Computed values

Task: estimate the GGA-PBEsol result for phosphorus on the sulfur site ($\mathrm{P_{S}}$) in Pb$_2$STe (R$\bar{3}$m, #166) (1-in-7 replacement).
Answer: theoretical largest gap near E$_F$ 0.288 eV and theoretical highest occupied to lowest unoccupied eigenvalue gap 0.000 eV

Task: estimate the RPBE result for TiHfPb$_2$O$_6$ (Pm, #6).
Answer: theoretical largest gap near E$_F$ 2.397 eV and theoretical highest occupied to lowest unoccupied eigenvalue gap 2.397 eV

Task: estimate the PBE0@PBE result for a neutral gallium-on-aluminum antisite ($\mathrm{Ga_{Al}}$) in AlGaPSb (R3m, #160) (28-atom host supercell).
Answer: theoretical largest gap near E$_F$ 1.339 eV and theoretical highest occupied to lowest unoccupied eigenvalue gap 1.339 eV

Task: estimate the GGA-PBEsol result for carbon on the nitrogen site ($\mathrm{C_{N}}$) in Li$_2$PNO$_2$ (Cmc2$_1$, #36) (with 25% carbon).
Answer: theoretical largest gap near E$_F$ 4.139 eV and theoretical highest occupied to lowest unoccupied eigenvalue gap 1.068 eV

Task: estimate the revPBE+D3(BJ) result for Ga$_4$SeS$_3$ (P3m1, #156) (at a (0001) biaxial strain of -2.4%).
Answer: theoretical largest gap near E$_F$ 1.723 eV and theoretical highest occupied to lowest unoccupied eigenvalue gap 1.723 eV

Task: estimate the PBE0@PBE result for fluorine on the oxygen site ($\mathrm{F_{O}}$) in aluminum oxychloride (Pmmn, #59) (1-in-8 replacement).
Answer: theoretical largest gap near E$_F$ 3.460 eV, theoretical highest occupied to lowest unoccupied eigenvalue gap 2.779 eV, net μ$_{spin}$ per cell 1 μ_B and highest spin moment of any atom 0.110 μ_B

Q: What does HSE06@PBE give for Zr$_3$Si$_3$N$_8$ (R3, #146)?
A: The theoretical largest gap near E$_F$ is 3.802 eV and the theoretical highest occupied to lowest unoccupied eigenvalue gap is 3.802 eV.

Task: estimate the GGA-PBE result for AlInScN$_3$ (P$\bar{3}$m1, #164).
Answer: theoretical largest gap near E$_F$ 0.994 eV and theoretical highest occupied to lowest unoccupied eigenvalue gap 0.994 eV

Q: What does PBE+D3(BJ) give for Ge substituting for Sb in Al4As3Sb (Amm2) (25% Ge)?
A: The theoretical largest gap near E$_F$ is 0.523 eV and the theoretical highest occupied to lowest unoccupied eigenvalue gap is 0.000 eV.

Q: What does MS2 give for a neutral O vacancy in tetragonal scheelite BiVO4 (I41/a) (24-atom cell)?
A: The theoretical largest gap near E$_F$ is 1.417 eV and the theoretical highest occupied to lowest unoccupied eigenvalue gap is 0.029 eV.

Q: What does GGA-PBE give for gallium phosphide (C2/m, #12) (at a (11$\bar{2}$0) biaxial strain of -1%)?
A: The theoretical largest gap near E$_F$ is 0.753 eV and the theoretical highest occupied to lowest unoccupied eigenvalue gap is 0.753 eV.
As measured, GaP (F-43m) has a band gap of 2.25 eV (p-type).

Q: What does B3LYP give for ZnCdC2O6 (R-3)?
A: The theoretical largest gap near E$_F$ is 5.572 eV and the theoretical highest occupied to lowest unoccupied eigenvalue gap is 5.572 eV.

Task: estimate the GGA-PBE result for Mg substituting for Li in RbLi2H3 (P-3m1) (12.5% Mg).
Answer: theoretical largest gap near E$_F$ 2.526 eV and theoretical highest occupied to lowest unoccupied eigenvalue gap 0.000 eV

Task: estimate the r²SCAN result for BST50 (Pmm2, #25).
Answer: theoretical largest gap near E$_F$ 2.397 eV and theoretical highest occupied to lowest unoccupied eigenvalue gap 2.397 eV
In experiments on Ba0.5Sr0.5TiO3 (alloy, Pm-3m), the optical gap is 3.05 eV (film, spin-coated at 5500 rpm on Si, annealed at 850 C, Tauc plot from reflectance).

Q: What does PBE0 give for HfSiC2 (R3m)?
A: The theoretical largest gap near E$_F$ is 2.760 eV and the theoretical highest occupied to lowest unoccupied eigenvalue gap is 2.760 eV.

Task: estimate the HSE06 result for sulfur on the iodine site ($\mathrm{S_{I}}$) in a sheet of cadmium iodide (in-plane strain ε$_{xx}$ = ε$_{yy}$ = +1%, 12.5% S).
Answer: theoretical largest gap near E$_F$ 2.236 eV, theoretical highest occupied to lowest unoccupied eigenvalue gap 0.950 eV, net μ$_{spin}$ per cell 1 μ_B and highest spin moment of any atom 0.478 μ_B

Q: What does PBE+D3(BJ) give for a neutral sulfur vacancy ($\mathrm{V_{S}}$) (next to 3 In) in GaInS$_2$ (P$\bar{6}$m2, #187) (32-atom host supercell)?
A: The theoretical largest gap near E$_F$ is 0.636 eV and the theoretical highest occupied to lowest unoccupied eigenvalue gap is 0.636 eV.

Task: estimate the GGA-PBEsol result for cobalt gallate (I4$_1$/amd, #141) (remark: doubtful).
Answer: theoretical largest gap near E$_F$ 0.885 eV
Measurements on CoGa2O4 (spinel, Fd-3m) find a band gap of 3.55 eV.

Q: What does HSEsol give for ZnI$_2$O$_6$ (P3, #143)?
A: The theoretical largest gap near E$_F$ is 4.270 eV and the theoretical highest occupied to lowest unoccupied eigenvalue gap is 4.270 eV.
As measured, ZnI2O6 (P21) has a band gap of 3.9 eV (powder, optical absorption edge).

Task: estimate the GGA-PBE result for carbon on the nitrogen site ($\mathrm{C_{N}}$) (site 2 of 4) in GeSi$_2$N$_4$ (Cc, #9) (1-in-16 replacement).
Answer: theoretical largest gap near E$_F$ 1.550 eV and theoretical highest occupied to lowest unoccupied eigenvalue gap 0.874 eV

Task: estimate the HSE06 result for NiZrF6 (Fm-3m) (remark: doubtful).
Answer: theoretical largest gap near E$_F$ 6.326 eV

Task: estimate the LAK result for a neutral S vacancy (site 1 of 2) in Sn2S3Te (Ima2) (24-atom cell).
Answer: theoretical largest gap near E$_F$ 0.415 eV and theoretical highest occupied to lowest unoccupied eigenvalue gap 0.415 eV

Q: What does LDA give for Ga3Al2Sb5 (Cm)?
A: The theoretical largest gap near E$_F$ is 0.363 eV and the theoretical highest occupied to lowest unoccupied eigenvalue gap is 0.363 eV.
Measurements on Al0.4Ga0.6Sb (alloy, F-43m) find a band gap of 1.16 eV (300 K, cast ingot, p-type 8.6e17 to 2.8e18 cm-3, optical).

Task: estimate the GGA-PBE result for a neutral Se-on-Pt antisite in a sheet of PtSe2 (36-atom cell).
Answer: theoretical largest gap near E$_F$ 0.903 eV and theoretical highest occupied to lowest unoccupied eigenvalue gap 0.903 eV

Q: What does r²SCAN+rVV10 give for WO3 (P4/nmm)?
A: The theoretical largest gap near E$_F$ is 0.753 eV and the theoretical highest occupied to lowest unoccupied eigenvalue gap is 0.753 eV.
When WO3 (P21/c) is measured, the band gap is 2.6 eV (bulk).

Task: estimate the GLLB-SC result for MoSSe (P-6m2) (under +0.8% of biaxial strain in the (0001) plane).
Answer: theoretical largest gap near E$_F$ 0.747 eV and theoretical highest occupied to lowest unoccupied eigenvalue gap 0.747 eV
When MoSSe (P3m1) is measured, the band gap is 1.96 eV (film, 1 layer, 13 K, scanning tunnelling spectroscopy).

Q: What does HSE03 give for AlGaMg$_3$O$_6$ (R3m, #160)?
A: The theoretical largest gap near E$_F$ is 4.569 eV and the theoretical highest occupied to lowest unoccupied eigenvalue gap is 4.569 eV.

Q: What does PBE0 give for a neutral phosphorus-on-arsenic antisite ($\mathrm{P_{As}}$) (site 1 of 2) in Al$_5$P$_2$As$_3$ (Imm2, #44) (30-atom host supercell)?
A: The theoretical largest gap near E$_F$ is 2.802 eV and the theoretical highest occupied to lowest unoccupied eigenvalue gap is 2.802 eV.

Q: What does HSE06@PBE give for a neutral oxygen vacancy ($\mathrm{V_{O}}$) (site 1 of 4) in ZnMg$_7$O$_8$ (P2/m, #10) (32-atom host supercell)?
A: The theoretical largest gap near E$_F$ is 2.249 eV and the theoretical highest occupied to lowest unoccupied eigenvalue gap is 2.249 eV.

Task: estimate the LDA result for chlorine on the sulfur site ($\mathrm{Cl_{S}}$) (site 3 of 3) in Sn$_2$S$_3$Se (P3m1, #156) (1-in-12 replacement) (remark: doubtful).
Answer: theoretical largest gap near E$_F$ 0.556 eV

Q: What does HSE06@PBE give for GeSi$_2$O$_6$ (C2, #5)?
A: The theoretical largest gap near E$_F$ is 6.477 eV and the theoretical highest occupied to lowest unoccupied eigenvalue gap is 6.477 eV.

Q: What does HSE06@PBE give for ZnS (Cm)?
A: The theoretical largest gap near E$_F$ is 3.351 eV and the theoretical highest occupied to lowest unoccupied eigenvalue gap is 3.351 eV.
In the lab, ZnS (zincblende, F-43m) shows a band gap of 3.54 eV (300 K, direct).